First-principles data

- cesium vanadium tungsten oxide Cs2VW3O12 in Cm: PBE+U mean atomic volume 16 Å3/atom
- portlandite (CaH2O2), (0001) biaxial strain, ε = -1.5%: PET-OMat-S+D3(BJ) (machine-learned potential) mean atomic volume 10 Å3/atom [measured: unstrained CaH2O2 (P-3m1): volume = 11.04 Å³/atom (diffraction)]
- gamma-Si3N4, under an applied pressure of 1.5 GPa: DFT (PBE) mean atomic volume 8 Å3/atom [measured: Si3N4 (P63/m) at ambient pressure: volume = 10.40 Å³/atom (295 K, diffraction)]
- BaSrFeBiO6 in F-43m: DFT (PBEsol) mean atomic volume 14 Å3/atom
- Ir-Zn compound IrZn in P6_3/mmc: PET-OMat-S (machine-learned potential) mean atomic volume 18 Å3/atom
- β-LuBO3, (0001) biaxial strain, ε = +1%: CHGNet 0.3.0 (machine-learned potential) mean atomic volume 11 Å3/atom [measured: unstrained LuBO3 (R-3c): volume = 11.31 Å³/atom (diffraction)]
- calcium magnesium niobium phosphide CaMgNb2P4 in P4/mmm: MACE-MPA-0 (machine-learned potential) mean atomic volume 18 Å3/atom
- ordered Ga0.25Al0.75N in Pmc2_1, Pmc21 site ordering, fraction of unlike pairs = 33%: MACE-MPA-0 (machine-learned potential) mean atomic volume 11 Å3/atom